First-principles data

ZrNiCu$_{4}$ [No. 216] by DFT (PBEsol) → formation enthalpy -0.18 eV atom⁻¹
PdFe$_{2}$Cu$_{2}$Ni$_{2}$ [No. 2] by MACE-MPA-0 (machine-learned potential) → formation enthalpy 0.02 eV atom⁻¹
Ta$_{8}$Rh [No. 139] by DFT (LDA) (remark: doubtful: it includes the strain energy of another functional's geometry) → formation enthalpy -0.14 eV atom⁻¹
Mg2HgZnS4 [I-42m] by PET-OMat-S+D3(BJ) (machine-learned potential) → formation enthalpy -1.01 eV atom⁻¹
V$_{11}$Ru [No. 71] by r2SCAN+SOC (remark: doubtful: it includes the strain energy of another functional's geometry) → formation enthalpy -0.13 eV atom⁻¹
Ti$_{4}$MnTe$_{4}$ [No. 87] by MACE-MPA-0 (machine-learned potential) → formation enthalpy -0.63 eV atom⁻¹
FeCu$_{4}$Se$_{4}$ [No. 121] by MACE-MPA-0 (machine-learned potential) → formation enthalpy -0.18 eV atom⁻¹
Ru$_{2}$IrCo [No. 187] by DFT (r2SCAN) → formation enthalpy 0.11 eV atom⁻¹
La$_{3}$SeO$_{3}$ [No. 148] by SevenNet-0 (machine-learned potential) → formation enthalpy -3.09 eV atom⁻¹
ZnGeSbAs [I212121] by hybrid DFT (HSE06) → formation enthalpy -0.13 eV atom⁻¹
ordered In$_{0.2}$Ga$_{0.8}$P$_{0.4}$As$_{0.6}$ [No. 119] by hybrid DFT (HSE06) → formation enthalpy -0.44 eV atom⁻¹
EuGa [No. 12] by PET-OMat-S (machine-learned potential) → formation enthalpy -0.50 eV atom⁻¹
HfZr2N3 [P21/m] by TPSS (remark: doubtful: it includes the strain energy of another functional's geometry) → formation enthalpy -1.86 eV atom⁻¹
SrAlInGe$_{2}$O$_{8}$ [No. 143] by MACE-MPA-0 (machine-learned potential) → formation enthalpy -2.28 eV atom⁻¹
ordered W$_{0.625}$Mo$_{0.375}$ [No. 155] by optB88-vdW (remark: doubtful: it includes the strain energy of another functional's geometry) → formation enthalpy 0.09 eV atom⁻¹
HgZnCd2S4 [Amm2] by WC → formation enthalpy -0.66 eV atom⁻¹
LaBiAl$_{2}$O$_{6}$ [No. 44] by WC → formation enthalpy -2.77 eV atom⁻¹
Ca$_{5}$PdAu$_{4}$ [No. 123] by PET-OMAD-S (machine-learned potential) → formation enthalpy -0.72 eV atom⁻¹
HfPd$_{3}$ [No. 166] by DFT (PBEsol) → formation enthalpy -0.88 eV atom⁻¹ [observed: HfPd3 (P63/mmc): formation enthalpy = -354 kJ/mol (powder, direct synthesis calorimetry)]
Y$_{2}$Pd$_{2}$Ga [No. 127] by PET-OMAD-S (machine-learned potential) → formation enthalpy -0.85 eV atom⁻¹
Pb$_{4}$SnS$_{4}$Te [No. 160] by WC (remark: doubtful: it includes the strain energy of another functional's geometry) → formation enthalpy -0.49 eV atom⁻¹
Fe$_{6}$PtPdNi$_{2}$ [No. 99] by WC → formation enthalpy -0.01 eV atom⁻¹
NbNi$_{4}$Al$_{5}$ [No. 123] by DFT (PBEsol) → formation enthalpy -0.61 eV atom⁻¹
Sc$_{6}$GaN$_{7}$ [No. 139] by DFT (r2SCAN) → formation enthalpy -1.88 eV atom⁻¹
TiCrMnAl [No. 216] by MACE-MPA-0 (machine-learned potential) → formation enthalpy -0.19 eV atom⁻¹
TaMo$_{2}$C$_{2}$ [No. 127] by DFT (LDA) (remark: doubtful: it includes the strain energy of another functional's geometry) → formation enthalpy 0.13 eV atom⁻¹
Y$_{3}$RhPd$_{2}$InSn$_{2}$ [No. 38] by SevenNet-0 (machine-learned potential) (remark: doubtful: it relaxed to a cell whose proportions differ from the given one's by over 8%) → formation enthalpy -0.92 eV atom⁻¹
ordered Na$_{0.5}$Li$_{0.5}$B$_{6}$C [No. 6] by AM05 (remark: doubtful: it includes the strain energy of another functional's geometry) → formation enthalpy -0.15 eV atom⁻¹
Mg$_{2}$CdSe$_{2}$Te [No. 36] by hybrid DFT (HSE06) → formation enthalpy -1.10 eV atom⁻¹
Hf$_{3}$C$_{2}$ [No. 166] by r2SCAN+SOC (remark: doubtful: it includes the strain energy of another functional's geometry) → formation enthalpy -0.94 eV atom⁻¹
W$_{4}$Ir$_{5}$Zn [No. 123] by r2SCAN+SOC (remark: doubtful: it includes the strain energy of another functional's geometry) → formation enthalpy -0.29 eV atom⁻¹
Sn2Ge4TeS5 [Pm] by vdW-DF-cx (remark: doubtful: it includes the strain energy of another functional's geometry) → formation enthalpy -0.38 eV atom⁻¹